{"formula": "MgLa12Al3", "sg": "P4/mmm, #123", "case": "neutral Mg_La center (site 1 of 5), 32-atom cell, from the pure elements", "xc": "PET-OMAD-S (machine-learned potential)", "formation energy E_f [eV]": -0.98}
{"formula": "NbSn3S8", "sg": "P3m1, #156", "xc": "r²SCAN+D3(BJ)", "lattice parameter a [Å]": 3.593, "unit cell dimension c [Å]": 23.86}
{"formula": "Rh4Ni", "sg": "I4/m, #87", "xc": "GGA-PBEsol", "DOS near E_F (about ±0.2 eV) [states/eV per atom]": 1.479, "G_VRH [GPa]": 147.8, "E_VRH [GPa]": 377.6, "elastic constant C11 [GPa]": 449.0, "elastic constant C12 [GPa]": 186.5, "elastic constant C13 [GPa]": 213.8}
{"formula": "LaCoGe3", "sg": "I4mm, #107", "measured": "volume = 18.67 Å³/atom (diffraction)", "xc": "r²SCAN+rVV10", "average volume per atom [Å^3/atom]": 18.4}
{"formula": "Ti5VAu2", "sg": "P-4m2, #115", "case": "neutral Au_V center, 32-atom cell", "xc": "vdW-DF3-opt1", "DOS near E_F (about ±0.4 eV) [states/eV per atom]": 1.032}
{"formula": "B2 RhIn", "case": "Sb_In center, 1 in 16", "xc": "PET-OMat-S (machine-learned potential)", "ΔE_sub [eV]": 0.70}
{"formula": "BaPdO3(110) surface", "sg": "C2/m, #12", "case": "9.7 Å film", "xc": "r²SCAN", "E_vac − E_CBM [eV]": 2.25}
{"formula": "In4Ga3P6As", "sg": "R3m, #160", "xc": "HSE06", "theoretical largest E_g near the Fermi energy [eV]": 1.048, "theoretical HOMO-LUMO gap [eV]": 1.048}